Computed values

| formula | symmetry | system | functional | remark | result | measured |
|---|---|---|---|---|---|---|
| hexagonal intermetallic IrCo2Ni | P-6m2 | lattice fixed to that of FeCo2Ni | PBEsol | - | magnetic moment 0.96 μB/atom | - |
| ZrSSe | - | isolated sheet | GFN1-xTB (tight binding) | - | lowest optical phonon at the zone centre (negative if imaginary) 120.8 cm⁻¹ | - |
| monoclinic ordered Sc0.8In0.2N | C2/m | under biaxial strain of +2% in the (001) plane | r²SCAN | doubtful | energy relative to the unstrained cell 11.43 meV/atom | - |
| cinnabar-type HgSe | P3221 | +1% biaxial strain in the (0001) plane | PBE0@PBE | - | calculated band gap 1.68 eV | unstrained HgSe (F-43m): band gap 0.0 eV (zero-gap material) |
| hexagonal ordered Ge1.5Si1.5N4 | P-6 | - | mBJ | doubtful | hole mass (harmonic mean over directions) 4.553 m_e | - |
| rhombohedral ordered Sc0.6In0.4N | R-3m | at 8 GPa | PET-OMat-S (machine-learned potential) | - | volume 11.6 Å³/atom | - |
| trigonal Mo3VS4Se4 | P3m1 | under biaxial strain of +0.5% in the (0001) plane | LDA | - | magnetic moment 0.03 μB/atom | - |
| tungsten ditelluride | - | isolated sheet, uniaxial ΔL/L_0 = +1% along the in-plane direction orthogonal to a shortest lattice vector | WC | - | work function 4.43 eV | - |
| orthorhombic Tl4PbI6 (thallium lead iodide) | Pbam | - | MACE-MPA-0 (machine-learned potential) | - | formation energy -0.81 eV/atom | - |
| orthorhombic In2GaP3 (indium gallium phosphide) | Imm2 | - | PBE | - | volume 24.7 Å³/atom | - |
| body-centered tetragonal tin | I4/mmm | under uniaxial strain of -3.6% in the [100] direction, other dimensions fixed | SCAN | doubtful | energy relative to the unstrained cell 8.734 meV/atom | - |
| WSSe | - | isolated sheet | GLLB-SC | - | calculated band gap 2.26 eV | - |
| monoclinic ordered Sn0.125Si0.875C | Pm | sheared by +2.25% between the [010] and [001] axes | r²SCAN | without LO-TO splitting | highest zone-center phonon 927 cm-1 | - |
| cubic SiIn | F-43m | - | PBE | - | density of states within about 0.2 eV of the Fermi level 0.712 states/eV per atom; mean Fermi velocity 6.619 10⁵ m/s; energy relative to the I-4m2 structure 57.03 meV/atom | - |
| trigonal RbAgI2 (rubidium silver iodide) | P-3m1 | at 2 GPa | PBE | - | volume 35.6 Å³/atom | - |
| orthorhombic TaSiCSn | Pmm2 | - | PET-OMat-S (machine-learned potential) | without LO-TO splitting | highest zone-center phonon 806 cm-1 | - |
| hexagonal MoNbN2 (molybdenum niobium nitride) | P-6m2 | - | PET-MAD-S 1.6 (machine-learned potential) | - | formation energy -0.76 eV/atom | - |
| monoclinic Hf2VPtSi4 (hafnium vanadium platinum silicide) | Pm | -1% strain applied along the [100] axis | PBEsol | - | density of states within about 0.2 eV of the Fermi level 0.524 states/eV per atom | - |
| cubic yttrium phosphide | Fm-3m | - | PBE | - | bulk modulus 86 GPa | - |
| tetragonal TiSiN | I41md | - | PBE | - | formation energy -0.49 eV/atom | - |
| rhombohedral Hf3W2N5 (hafnium tungsten nitride) | R-3m | - | revPBE | doubtful: it includes the strain energy of another functional's geometry | formation energy -0.77 eV/atom | - |
| trigonal sodium tetraiodoindate | P3m1 | - | LDA | doubtful; without LO-TO splitting | highest zone-center phonon 163 cm-1 | - |
| hexagonal TiTaN2 (titanium tantalum nitride) | P-6m2 | at 2 GPa | PET-OMAD-S (machine-learned potential) | - | volume 9.8 Å³/atom | - |
| rock-salt CsCl | Fm-3m | -1% uniaxial strain along [110] | HSE06 | - | calculated smallest direct gap 6.332 eV | unstrained CsCl (Pm-3m): band gap 8.3 eV |